Measurements on undoped Nb2BaO6 (C2221) find a band gap of 3.84 eV (powder, diffuse reflectance). We ran r2SCAN+rVV10 on Re on the Nb site (Re_Nb) in Nb₂BaO₆ (Pbam, no. 55) (on 1 of 8 sublattice sites) and found that its calculated largest gap near E_F is 1.656 eV and its calculated energy of the lowest unoccupied state relative to the highest occupied state is 0.399 eV. We ran LAK on Sb on the Ge site (Sb_Ge) (next to 4 Ge) in GeSi₂ (P-3m1, no. 164) (on 1 of 16 sublattice sites) (remark: doubtful: it includes the strain energy of another functional's geometry) and found that its ΔE_sub is 1.20 eV.